First-principles data

r2SCAN run on KMg2Al3Si2O10F2 (No. 5), temperature: 300, grain: 20 finished: lattice contribution to the c-axis thermal conductivity at 300 K from Boltzmann transport theory at the r2SCAN level = 1.34 W m-1 K-1
r2SCAN run on La2CdGe3 (No. 62) finished: G = 40 GPa, modulus of elasticity = 101 GPa
r²SCAN, with independent particles run on pyrochlore Lu2Ru2O7, gap: own, wavelength: 248, period: 100, width: 30, height: 150 finished: film refractive index at 248 nm = 2.39, film extinction coefficient at 248 nm = 0.83
r2SCAN run on Tl3BS3 (No. 11) finished: V/N = 26.0 Å³/atom [expt.: volume 24.98 Å³/atom (diffraction)]
r²SCAN+rVV10 run on TiFeSb (No. 216) finished: maximum atomic magnetic moment μ_max = 1.99 Bohr magnetons, saturation magnetization = 0.22 T, magnitude of the spin polarisation P at the Fermi energy = 84 %
r²SCAN+rVV10 run on Sc6Sb5Te (C2/m), (10-1) surface finished: vacuum work function = 4.00 eV
r²SCAN+rVV10 run on Ag2HgGeTe3S (No. 8) finished: density ρ = 6.48 g/cm^3, E_hull (compound itself excluded from the hull) = 37 meV atom⁻¹, cohesive energy of the solid = 2.84 eV/atom
r²SCAN+rVV10 run on wurtzite lanthanum mononitride (No. 186) finished: density ρ = 5.86 g/cm^3, E_hull (compound itself excluded from the hull) = 56 meV atom⁻¹, cohesive energy of the solid = 6.05 eV/atom [expt.: LaN (Fm-3m): cohesive energy 6.26 eV per atom; LaN (cubic, Fm-3m): density 6.85 g/cm³ (theoretical density)]
r²SCAN+U run on FeZrSbO6 (No. 149) finished: density ρ = 5.82 g/cm^3, E_hull (compound itself excluded from the hull) = 53 meV atom⁻¹
r²SCAN+rVV10, with independent particles run on La6CoTl2 (No. 38), gap: HSE06 finished: thickness needed to block 193 nm light to OD 3 = 56 nm, film refractive index at 193 nm = 1.01, film extinction coefficient at 193 nm = 2.02
r2SCAN run on Na2TiGeO5 (P4/nmm) finished: heat of formation = -2.44 eV/atom
AMSET without the carriers' screening of phonons (r²SCAN's bands fitted to HSE06's, with spin-orbit coupling) run on BaP8 (No. 2) finished: AMSET hole drift mobility at T = 900 K = 8 cm2/V·s, p-type PF_max (AMSET, 900 K) = 9.3 μW/(cm K²), AMSET-predicted Seebeck coefficient α at nh = 10¹⁹ cm⁻³ and T = 900 K = 476 μV K⁻¹, peak p-type ZT at 900 K with an assumed lattice thermal conductivity = 0.70, AMSET-calculated p-type mobility at 900 K along the axis with the second-highest mobility = 8 cm2/V·s, polar optical phonon scattering rate of holes in the pure crystal at 900 K = 175.0 per ps